Simulation summary

compound; symmetry; system; experiment; theory; remark; calculated band gap [eV]
CaBi₂O₆; P3̄1m; +0.5% biaxial strain in the (0001) plane; -; HSE06; -; 2.72
WZrS2Se2; P3m1; -; -; HSE06+D3(BJ); -; 0.00
HfMoS₃Te; P3m1; -; -; PBEsol+DMFT; -; 0.00
InAlP₂; R3m; -; Al0.5In0.5P (alloy, F-43m): smallest direct gap 2.61 eV (film, 6e+17 carriers per cm³, p-type cladding layer in laser structure, photoreflectance); HSE06; -; 1.93
RbPbTlBr6; P312; +1.5% biaxial strain in the (11-20) plane, other dimensions held; -; HSE06; -; 2.25
Hf₂TaAlC₄; Pmmm; -; -; sX-LDA; -; 0.00
GaBNP; Pmc2₁; -2.4% uniaxial strain along [100]; -; evGW0@r²SCAN; -; 1.40
BaV₂O₆; C2/m; -; -; HSE06; -; 4.41
Na₂HOCl; P2₁/m; -; -; PBEsol; -; 3.82
Cs₂Na₂SeTe; P4mm; -; -; RS-DDH; -; 3.53
In₂S; Cmcm; -3% biaxial strain in the (001) plane; -; HSE06; -; 0.00
Ba2CuO3; Immm; -; -; MN15-L; -; 0.00
ZrVAs; Fmmm; -; -; HSE06; -; 0.00
Hf2N2Se; P63/mmc; on the lattice of Hf2N2S; -; PBEsol; -; 0.51
Ag₂RaSiS₄; I4̄2m; -; -; PBEsol+SOC; -; 0.93
KSnAs; P3m1; -; KSnAs (P63mc): optical gap 0.65 eV (from a Tauc plot for an indirect gap, at an unstated temperature, by diffuse reflectance); HSE06; -; 0.87
Be₂Cd₂STe₃; Pmm2; on the lattice of Be2Hg2STe3; -; BLYP+D4; -; 0.99
CaIr2C2; Fddd; -; -; r2SCAN; -; 0.00
RbAu₂SbSe₄; I222; at 1.5 GPa; -; DD-RSH-CAM; -; 1.73
Mg₂AlBiO₆; R3; -; -; HSE06; -; 3.06
C15 ZrCo₂; -; +0.8% uniaxial strain along [001]; -; HISS; -; 0.00
2H-WSe2; P63/mmc; +1.5% biaxial strain in the (0001) plane; unstrained WSe2 (P63/mmc): band gap 1.2 eV (indirect); mBEEF; -; 1.10
Cs₂AgCl; P4/mmm; -; -; PBEsol; -; 0.66
ScAlNAs; R3m; on the lattice of GaAlNAs; -; HISS; doubtful; 0.46
Pd₂B; Pnnm; -1% uniaxial strain along [001]; -; HSE06; -; 0.00
A15 Mo₃Si; Pm3̄n; -; band gap 0 eV (a metal, no gap); HSE12s+SOC; -; 0.00
CaYSe2; R-3m; -; -; HSE06; -; 0.00
CsRbK₂Au₂Sb₂; Pm; -; -; N12-SX; -; 1.50
ScCu₂GaO₄; P3̄m1; -; -; HSE06; -; 2.52
NbWRu6Si4; I4/mmm; -0.5% uniaxial strain along [001]; -; HSE06; -; 0.00
SbNO; I2₁2₁2₁; -; -; HSE06; -; 2.55
K₃In₂GaO₆; C2/m; -; -; DD-r²SCANH+SOC; -; 5.29